DFT results

Calculations on guanajuatite (Bi₂Se₃) with r²SCAN+D3 yield a V/N of 28.4 Å3/atom. Experimentally, Bi2Se3 (Pnma) has a volume of 28.11 Å³/atom (diffraction).